Computed values

Task: estimate the PBE0 result for orthorhombic caesium perrhenate.
Answer: atomic volume 23.0 Å³ per atom

Task: estimate the DFT (r2SCAN) result for HfVN3 (P63/mmc).
Answer: atomic volume 11.2 Å³ per atom

Q: What does r2SCAN+rVV10 give for Cs6Ta5ReOCl2F32 (P1)?
A: The atomic volume is 18.4 Å³ per atom.

Task: estimate the HSEsol result for ordered Cd$_{0.5}$Zn$_{0.5}$P$_{2}$ (Pc, no. 7).
Answer: atomic volume 21.0 Å³ per atom

Q: What does DFT (r2SCAN) give for β-plumbic oxide (P4$_{2}$/mnm, no. 136)?
A: The atomic volume is 14.1 Å³ per atom.
Experimentally, it has a volume of 13.88 Å³/atom (diffraction).

Task: estimate the r2SCAN+U result for V$_{4}$CdO$_{9}$ (P4/n, no. 85).
Answer: atomic volume 12.1 Å³ per atom

Q: What does r2SCAN+rVV10 give for CsZnScS3 (Pnma)?
A: The atomic volume is 25.5 Å³ per atom.

Q: What does DFT (r2SCAN) give for GaFe$_{3}$GeTe$_{3}$ (P$\bar{3}$m1, no. 164)?
A: The atomic volume is 23.1 Å³ per atom.

Q: What does hybrid DFT (HSE06) give for K$_{2}$Sn$_{6}$Si$_{2}$B$_{19}$N$_{19}$PF$_{27}$ (P3, no. 143)?
A: The atomic volume is 18.2 Å³ per atom.

Q: What does r2SCAN+U+rVV10 give for MnNi$_{2}$Cl$_{6}$ (P$\bar{3}$m1, no. 164)?
A: The atomic volume is 20.9 Å³ per atom.

Q: What does DFT (r2SCAN) give for BeNi$_{2}$ (Pnma, no. 62)?
A: The atomic volume is 9.3 Å³ per atom.

Q: What does DFT (r2SCAN) give for carborundum (SiC) (R$\bar{3}$m, no. 166)?
A: The atomic volume is 10.5 Å³ per atom.
As measured, SiC (R3m) has a volume of 10.33 Å³/atom (diffraction).

Q: What does DFT (r2SCAN) give for NaLaCo4P4 (P4/mmm)?
A: The atomic volume is 14.7 Å³ per atom.

Task: estimate the DFT (r2SCAN) result for BiYO$_{3}$ (R3c, no. 161).
Answer: atomic volume 15.9 Å³ per atom

Task: estimate the r2SCAN+rVV10 result for Be$_{2}$MgS$_{3}$ (R3m, no. 160).
Answer: atomic volume 16.0 Å³ per atom

Q: What does hybrid DFT (HSE06) give for hafnium tungstate (HfW$_{2}$O$_{8}$) (P$\bar{3}$m1, no. 164)?
A: The atomic volume is 17.5 Å³ per atom.